Calculated properties

Calculations on demicheleite-(Br) (BiSBr) [Pnma] with HSE06+D3 yield a lattice parameter a of 8.033 Å, a unit-cell edge length b of 4.015 Å and a cell length c of 9.615 Å. As measured, it has a = 8.155, b = 4.064, c = 9.86 Å (powder X-ray diffraction, on the paper's own axes).